Calculated properties

Hf2N4Sn (Imma, orthorhombic), neutral N-site vacancy by r²SCAN => M_tot(with vacancy) − M_tot(pristine) 1 Bohr magnetons
AlBe4CuO6 (P63/mmc, hexagonal), (11-21) facet by r2SCAN+U => surface formation energy 1.68 J m⁻²
CaS4Sc2 (Pnma, orthorhombic) by a hybrid's calculation of manganese's light (HSE06 ΔSCF on r2SCAN+U's structure, scaled to measurement) => Mn²⁺ emission energy 2.05 eV
BaSrSb (I4/mmm), (112) surface by r2SCAN+rVV10 => surface formation energy 0.62 J m⁻²
MnNi23Sn8 (Amm2) by r²SCAN => net magnetization 0.14 μB/atom
Ba3Bi2O (Cmcm, orthorhombic), (131) facet by r2SCAN+rVV10 => E_vac − EF 2.64 eV
YAgZrF8 (C2/c), (100) surface by r²SCAN => surface formation energy 0.52 J m⁻²
Gd2Si2O7 (P21/c), (001) surface by r²SCAN => surface formation energy 0.87 J m⁻²
Cu4F5LiMg5O20S5 (P-1, triclinic) by r²SCAN => shear modulus μ 32 GPa, E 81 GPa
CsLaSi4 (P-3m1, trigonal) by r²SCAN => heat of formation -0.33 eV per atom
orthorhombic scandium tungstate by r2SCAN+rVV10 => heat of formation -2.79 eV per atom; vs measured: formation enthalpy = -4657 kJ/mol
Cd2Pd5Y (I4/mmm, tetragonal), face: (0 0 1) by RPBE (remark: on (001)) => RPBE potential of zero charge U_PZC -0.90 V, EDL capacitance calculated with the RPBE functional 20.1 μF/cm²
AlMg2Se4Si (P-3m1, trigonal), neutral Se-site vacancy by HSE => M_tot(with vacancy) − M_tot(pristine) 0.00 Bohr magnetons
GaMo4Ta (Cmmm, orthorhombic) by r²SCAN => D_calc 11.08 g/cm^3, energy relative to competing phases 136 meV/atom, energy of cohesion 5.62 eV per atom, D(EF) 1.01 per eV per atom
Li2S8V7 (P-3m1, trigonal) by r²SCAN => shear modulus μ 58 GPa, E 143 GPa
Ca2O4Ti (I4/mmm, tetragonal) by r2SCAN+rVV10 => D_calc 3.71 g/cm^3, energy relative to competing phases 43 meV/atom, energy of cohesion 6.37 eV per atom
CoNi3P8 (R-3, rhombohedral) by r²SCAN => D_calc 5.01 g/cm^3, energy relative to competing phases 51 meV/atom, energy of cohesion 4.22 eV per atom, D(EF) 0.29 per eV per atom
CNZr4 (I41md, tetragonal), (110) facet by r²SCAN => surface formation energy 2.45 J m⁻²
In3Te2 (P-3m1), no spin by r2SCAN+rVV10 => heat of formation -0.30 eV per atom
TiFeSb (F-43m), (110) surface by r²SCAN => E_vac − EF 4.12 eV
Si7C7H9 (Cm, monoclinic), neutral Si-site vacancy, Si-rich by r²SCAN => formation enthalpy 0.18 eV
Ir2TaTi (P4/mmm, tetragonal), (111) facet by r²SCAN => E_vac − EF 4.40 eV
Al2Te5Zn2 (C2, monoclinic) by r2SCAN+rVV10 => net magnetization 0.00 μB/atom
Rh3Ta4 (P6/mmm, hexagonal) by r²SCAN => shear modulus μ 133 GPa, E 341 GPa